Calculations on tetragonal hafnium germanate [I4_1/a] (at 10 GPa) with PBEsol yield a volume of 10 Å³ per atom. When HfGeO4 (I41/a) at ambient pressure is measured, the volume is 10.34 Å³/atom (diffraction).

Calculations on tetragonal zirconium germanate [I-4m2] (+1.5% biaxial strain in the (110) plane) with LDA yield a volume of 12 Å³ per atom. As measured, unstrained ZrGeO4 (I41/a) has a volume of 10.41 Å³/atom (diffraction).

With PBE+D3, we obtain for InTe [C2/m] (remark: doubtful: it relaxed to a cell whose proportions differ from the given one's by over 8%) a volume of 33 Å³ per atom. In experiments on InTe (Fm-3m), the volume is 29.22 Å³/atom (diffraction).

Calculations on rhombohedral NiCoO3 [R-3] (-3% biaxial strain in the (0001) plane) with PBEsol yield a volume of 8 Å³ per atom.

With MACE-MPA-0 (machine-learned potential), we obtain for cubic PtHfSi [F-43m] (at 16 GPa) a volume of 18 Å³ per atom. Experimentally, PtHfSi (Pnma) at ambient pressure has a volume of 15.91 Å³/atom (diffraction).

Calculations on trigonal AgPtRu2 [P3m1] (+1.5% biaxial strain in the (0001) plane) with PBEsol yield a volume of 15 Å³ per atom.

With PBE, we obtain for tetragonal PdSrO2 [P4/mmm] a volume of 15 Å³ per atom.

Calculations on KTaS3 [R3m] (at 2 GPa) with PBEsol yield a volume of 22 Å³ per atom.

With MACE-MPA-0+D3(BJ) (machine-learned potential), we obtain for KLaSn2O6 [Fm-3m] a volume of 13 Å³ per atom.

Calculations on rhombohedral IGZO [R3m] (+2% biaxial strain in the (0001) plane) with PBEsol yield a volume of 12 Å³ per atom.

With TPSS, we obtain for trigonal ordered W0.5Mo0.5N [P-3m1] a volume of 10 Å³ per atom.

With PW91, we obtain for rocksalt rubidium iodide [Fm-3m] a volume of 52 Å³ per atom. Measurements on it find a volume of 49.47 Å³/atom (diffraction).

With PBE+U, we obtain for hexagonal Pt8PrEuC2 [P6/mmm] a volume of 17 Å³ per atom.

Calculations on tetragonal lithium calcium silicate [I-42m] (at 5 GPa) with rigid-ion Morse (force field) yield a volume of 10 Å³ per atom. In the lab, Li2CaSiO4 (I-42m) at ambient pressure shows a volume of 10.33 Å³/atom (diffraction).

With PET-OMat-S (machine-learned potential), we obtain for Fe2Pt3Ni3 [P-4m2] (-1% biaxial strain in the (001) plane) a volume of 13 Å³ per atom.

With PET-OMAD-S (machine-learned potential), we obtain for trigonal magnesium tin nitride [P3m1] (at 5 GPa) a volume of 14 Å³ per atom.